Calculated properties

PBE gives orthorhombic MoGeSi (Cmmm, #65) a density of electronic states g(E) within roughly 0.2 eV on either side of the Fermi level of 0.146 states/eV per atom.
PBE predicts that tetragonal SrCaHfIrO6 (I-4, #82) (+2.25% uniaxial strain along [100]) has a density of electronic states g(E) within roughly 0.2 eV on either side of the Fermi level of 0.430 states/eV per atom, a spin polarization around the Fermi energy of -56.83 % and a highest spin moment of any atom of 0.540 μ_B.
rSCAN predicts that PbHgTe2 (R-3m) has a density of electronic states g(E) within roughly 0.2 eV on either side of the Fermi level of 0.310 states/eV per atom and an average Fermi velocity of 5.978 10⁵ m/s.
PBEsol predicts that orthorhombic CoRhPt2Cu2 (Pmm2, #25) (on the lattice of CoRhNi2Cu2) has a density of electronic states g(E) within roughly 0.2 eV on either side of the Fermi level of 1.063 states/eV per atom, a spin polarization around the Fermi energy of -23.31 % and a highest spin moment of any atom of 1.592 μ_B.
PBEsol predicts that trigonal NiRu2 (P-3m1, #164) has a density of electronic states g(E) within roughly 0.2 eV on either side of the Fermi level of 1.393 states/eV per atom, a Drude plasma energy ħω_p averaged over directions of 7.489 eV, a bare in-plane plasma frequency ωp,ab of 8.053 eV, a c-axis unscreened plasma energy of 6.208 eV, an orientationally averaged ρλ figure of merit of 4.343 10⁻¹⁶ Ω m² and a basal-plane ρλ of 3.864 10⁻¹⁶ Ω m².
r2SCAN gives monoclinic HfTaNb2N4 (C2/m, #12) a density of electronic states g(E) within roughly 0.2 eV on either side of the Fermi level of 0.308 states/eV per atom.
PBE predicts that monoclinic HfWMo2N4 (P2/m, #10) (at 8 GPa) has a density of electronic states g(E) within roughly 0.2 eV on either side of the Fermi level of 0.439 states/eV per atom.
r2SCAN gives rhombohedral ordered Ta0.5Nb0.5C (R-3m, #166) a density of electronic states g(E) within roughly 0.2 eV on either side of the Fermi level of 0.321 states/eV per atom and an average Fermi velocity of 8.018 10⁵ m/s.
PBE gives rhombohedral ordered Sn0.125Ge0.625Si0.25 (R3m, #160) (at 1.5 GPa) (remark: doubtful) a density of electronic states g(E) within roughly 0.2 eV on either side of the Fermi level of 0.023 states/eV per atom.
WC predicts that L11 NiCu has a density of electronic states g(E) within roughly 0.2 eV on either side of the Fermi level of 0.860 states/eV per atom and an average Fermi velocity of 3.486 10⁵ m/s.
revTPSS gives rhombohedral dimanganese trisulfide (R-3c, #167) a density of electronic states g(E) within roughly 0.2 eV on either side of the Fermi level of 0.493 states/eV per atom and a highest spin moment of any atom of 2.292 μ_B.
In experiments on K (Im-3m), the shear modulus is 1.27 GPa (bcc, 90 K), the Young's modulus is 3.53 GPa (bcc), the C11 is 3.7 GPa (300 K) and the C12 is 3.15 GPa (bcc, single crystal, 295 K, adiabatic). PBEsol predicts that cubic elemental potassium (Im-3m, #229) has a density of electronic states g(E) within roughly 0.2 eV on either side of the Fermi level of 0.739 states/eV per atom, an average Fermi velocity of 8.279 10⁵ m/s, a Voigt–Reuss–Hill shear modulus of 1.29 GPa, a modulus of elasticity (Hill average) of 3.48 GPa, a single-crystal elastic constant C11 of 4.20 GPa and a single-crystal elastic constant C12 of 3.52 GPa.